formula; symmetry; case; theory; remark; cell volume per atom [Å³/atom]; measured
La3V2N6; I4/mmm; -; PET-OMat-S (machine-learned potential); -; 13.9; volume = 14.01 Å³/atom (diffraction)
Sc₄ZrZn₅; P4/mmm, No. 123; -; PET-OMAD-S (machine-learned potential); -; 17.9; -
MgAu2SiSe4; I-42m; -; PBEsol; -; 24.5; -
MoWPt4; C2/m; +0.8% biaxial strain in the (100) plane; r²SCAN; -; 15.3; -
IrCu2Al4; Cmmm; -; BEEF-vdW; -; 14.8; -
K₂FeFCl₄; P4/mmm, No. 123; -; PBEsol; not the ground state; 25.0; -
FeBiO₄; I4₁/a, No. 88; at 1.5 GPa; r²SCAN; -; 12.1; -
ScGaNb2O8; P-1; -; r²SCAN; -; 11.2; -
Bi₂SbS₄; Imma, No. 74; +1% uniaxial strain along [100]; PBEsol; -; 25.9; -
La₂Pd₄Pt₂Al; C2/m, No. 12; -; r²SCAN; -; 19.0; -
AgCd₂GaO₄; C2, No. 5; -; r²SCAN; -; 15.0; -
BAlPSb; P4̄m2, No. 115; -; PBEsol; -; 19.0; -